{"formula": "2H-MoS2", "xc": "PBE0", "calculated widest gap near the Fermi level [eV]": 2.073, "calculated gap between filled and empty levels [eV]": 2.073}
{"formula": "wurtzite CdTe", "case": "(0001) biaxial strain, ε∥ = -3%", "lab value": "CdTe (wurtzite, P63mc): band gap 1.53 eV (nanostructure, micro-photoluminescence)", "xc": "HSE06", "calculated widest gap near the Fermi level [eV]": 1.364, "calculated gap between filled and empty levels [eV]": 1.364}
{"formula": "NbHfSe4", "case": "two-dimensional structure", "xc": "MS2", "work function [eV]": 5.1}
{"formula": "GaBa3N3", "case": "(0001) slab, thickness t ≈ 8 Å (ordered-cell indices)", "xc": "PBEsol", "electron affinity [eV]": 2.4}
{"formula": "tetragonal In4P3Sb", "sg": "I-42m, No. 121", "case": "neutral missing P atom (v_P) (site 2 of 2), 32-site supercell, all Δμ = 0 relative to the elemental phases", "xc": "PBE+D3(BJ)", "remark": "doubtful: it includes the strain energy of another functional's geometry", "defect formation energy [eV]": 2.0}
{"formula": "triclinic MgSi", "sg": "P-1, No. 2", "xc": "PBEsol", "lattice constant a [Å]": 4.354, "lattice constant b [Å]": 6.200, "lattice constant c [Å]": 8.884}
{"formula": "tetragonal Co3Ru2Si5", "sg": "P4/mmm, No. 123", "case": "Ga substitutional on Co (Ga_Co) (14-fold site), substituted fraction x = 1/12", "xc": "PET-OMat-S (machine-learned potential)", "substitution energy [eV]": 2.9}
{"formula": "rhombohedral CoRu3Mo3", "sg": "R3m, No. 160", "case": "(11-20) surface, 4.0 Å thick layer", "xc": "PBEsol", "density of states within about 0.2 eV of the Fermi level [states/eV per atom]": 1.246, "spin polarisation near the Fermi level [%]": -7.54, "largest spin moment on one atom [μB]": 1.353}
{"formula": "orthorhombic Hg6Au2S3O", "sg": "Pmm2, No. 25", "xc": "PBE+D3(BJ)", "mean distance from S to its 2 nearest neighbours [Å]": 2.360}
{"formula": "Al2GaP3", "case": "(010) slab, film thickness ~12 Å, {110}-oriented with respect to the parent cubic axes, Sb in place of the outermost P", "xc": "PBEsol", "ionization energy [eV]": 4.2}
{"formula": "Al2O3", "sg": "R-3", "case": "neutral Al vacancy (site 2 of 3), 40-atom cell", "xc": "r²SCAN", "net spin moment of the cell [μB]": 3, "largest spin moment on one atom [μB]": 0.296}
{"formula": "rhombohedral In5PAs4", "sg": "R3m, No. 160", "xc": "SevenNet-l3i5 (machine-learned potential)", "volume [Å³/atom]": 29}
{"formula": "θ-Al2Cu", "sg": "I4/mcm", "case": "neutral Al vacancy, 24-atom cell", "xc": "PBEsol", "mean outward shift of the defect site's first shell of neighbours [Å]": -0.026, "largest shift of a host atom [Å]": 0.151}
{"formula": "Y2TaNbO8", "sg": "C2", "case": "neutral Y vacancy (site 2 of 2), 24-atom cell", "xc": "r²SCAN", "calculated widest gap near the Fermi level [eV]": 2.752, "calculated gap between filled and empty levels [eV]": 0.000}
{"formula": "tetragonal SiGe2C", "sg": "P-4m2, No. 115", "case": "Ga substitutional on Si (Ga_Si), substituted fraction x = 1/8", "xc": "GFN1-xTB (tight binding)", "density of states within about 0.4 eV of the Fermi level [states/eV per atom]": 0.205}
{"formula": "rhombohedral Ta2C", "sg": "R-3m, No. 166", "case": "(10-11) surface, 13.2 Å thick layer", "xc": "r2SCAN+SOC", "remark": "doubtful: it includes the strain energy of another functional's geometry", "surface energy [J/m2]": 2.6}